First-principles data

At the HSE06 level, LaBiHf₂O₇ (P4₃, tetragonal) shows a calculated least direct gap of 4.69 eV.
At the at 0 K, r2SCAN level, barylite-1O (BaBe₂Si₂O₇) shows a largest clamped Pockels coefficient r of 0.87 pm/V, a clamped n³r in the best direction of 4.3 pm/V and a largest clamped n³r over the permittivity along the field of 0.49 pm/V.
At the r²SCAN level, NdCdPO (P4/nmm, tetragonal) shows a shear modulus of 36 GPa and a Young's modulus of 94 GPa.
At the r²SCAN level, cubic BaZrO3 (Pm-3m) shows a volume of 14.9 Å³ per atom. Measurements on it find a volume of 14.73 Å³/atom (diffraction).
At the r²SCAN level, LuYO₃ (P6₃/mmc, hexagonal) shows a bulk modulus of 152 GPa.
According to r2SCAN+U, CaV₂O₄ (I4₁/a, tetragonal) (remark: the magnetic order is undecided) has a largest atomic moment of 1.54 μB, a magnetisation of 0.57 T and a lead of parallel spins over the best other order of 0.0 meV per magnetic atom. In experiments on CaV2O4 (monoclinic distorted CaFe2O4-type, P21/c), the ordered moment is 0.97 μB (single crystal, for V, 6 K, single-crystal neutron diffraction).
At the an independent-particle absorption spectrum (r2SCAN, shifted to HSE06's gap) level, ZnAl₃ZrN₅ (R3m, rhombohedral) (gap: HSE06, wavelength: 589, thickness: 500) shows a calculated height of the onset of absorption above the band gap of 0.74 eV, a refractive index at 589 nm of 2.40 and a birefringence at 589 nm of 0.038.
At the linear response in PBEsol level, MgNbB₄ (P6/mmm, hexagonal) shows an electron-phonon coupling λ of 0.50.
At the r2SCAN+U level, SrMoO₄ (P2₁/c, monoclinic) shows a bulk modulus of 74 GPa. Measurements on SrMoO4 (I41/a) find a bulk modulus of 73 GPa (from elastic constants compiled in Landolt-Börnstein).
At the PBEsol level, Ta2VW2C2 (I4/mmm) shows a formation energy of -0.35 eV per atom.
According to r2SCAN+rVV10, KAgZnTe₂ (Pnma, orthorhombic) has a bulk modulus of 36 GPa.
According to r²SCAN, Al₂TeO₆ (Pbcn, orthorhombic) has a calculated band gap of 3.31 eV.
At the r2SCAN, harmonic level, TaReP₂ (P6̄m2, hexagonal) shows a lowest optical phonon at Γ (negative if imaginary) by r2SCAN of 141 cm⁻¹, a highest phonon at Γ without the LO shift by r2SCAN of 415 cm⁻¹, a lowest phonon among the waves that double the cell (negative if imaginary) by r2SCAN of 91 cm⁻¹, a most imaginary phonon (negative, or 0 if there is none) by r2SCAN of 0 cm⁻¹, a top of the phonon spectrum by r2SCAN of 437 cm⁻¹ and a mean phonon frequency by r2SCAN of 249 cm⁻¹.
According to HSE06+D3, MgAl₂Te₄ (I4/m, tetragonal) has a calculated least direct gap of 1.96 eV, a calculated band gap with spin-orbit coupling of 1.79 eV, a density of 4.74 g/cm³ and an energy above competing phases of 81 meV/atom.
According to r²SCAN, HfNb2CN2 (P-3m1) has a volume of 11.3 Å³ per atom.
At the r2SCAN+rVV10 level, InSb shows a density of 5.67 g/cm³, an energy above competing phases of -183 meV/atom and a cohesive energy of 2.92 eV/atom. Measurements on InSb (F-43m) find a density of 5.78 g/cm³ (cubic) and a cohesive energy of 128 kcal/mol (four-coordinate structure).
At the HSE06 level, SrLaAlGeO₆ (F4̄3m, cubic) shows a formation energy of -2.87 eV per atom.
At the r2SCAN+rVV10 level, BaCu₂SnSe₄ (Ama2, orthorhombic) shows a lattice thermal conductivity along a at 300 K by the Boltzmann equation in r2SCAN of 1.34 W/(m K), a lattice thermal conductivity along b at 300 K by the Boltzmann equation in r2SCAN of 1.08 W/(m K), a lattice thermal conductivity along c at 300 K by the Boltzmann equation in r2SCAN of 1.55 W/(m K), a free path beyond which half of the heat is carried at 300 K by the Boltzmann equation in r2SCAN of 41.2 nm, a mean lattice thermal conductivity with one isotope of each element at 300 K by the Boltzmann equation in r2SCAN of 1.33 W/(m K) and a share of the heat-carrying phonons' scattering that is by four-phonon collisions at 300 K by the Boltzmann equation in r2SCAN of 7.6 %.
According to r2SCAN+rVV10, Sc₄PtAu₃Sn₃Sb (R3m, rhombohedral) has a formation energy of -0.95 eV per atom.
According to r²SCAN, KBiTi2O6 (P4mm) has a formation energy of -2.66 eV per atom.
According to r2SCAN+U, Ti5V2O13 (P-1) has a shear modulus of 98 GPa and a Young's modulus of 253 GPa.
According to r2SCAN+rVV10, Cs₂MgHgBr₆ (Fm3̄m, cubic) has a volume of 32.4 Å³ per atom.
At the r²SCAN level, FeCoSi₂ (P2₁, monoclinic) shows a largest atomic moment of 0.74 μB, a magnetisation of 0.28 T, a size of the spin polarisation at Fermi level of 43 % and a lead of parallel spins over the best other order of 24 meV per magnetic atom.
According to r²SCAN, ZnBeTe₂ (I4̄2d, tetragonal) (temperature: 300) has a lattice thermal conductivity in its best direction at 300 K by the Boltzmann equation in r2SCAN of 16.31 W/(m K), a mean lattice thermal conductivity with one isotope of each element at 300 K by the Boltzmann equation in r2SCAN of 16.89 W/(m K), a share of the heat-carrying phonons' scattering that is by four-phonon collisions at 300 K by the Boltzmann equation in r2SCAN of 9.2 %, a free path beyond which half of the heat is carried at 300 K by the Boltzmann equation in r2SCAN of 184.1 nm, a lattice thermal conductivity along a at 300 K by the Boltzmann equation in r2SCAN of 16.31 W/(m K) and a lattice thermal conductivity along b at 300 K by the Boltzmann equation in r2SCAN of 16.31 W/(m K).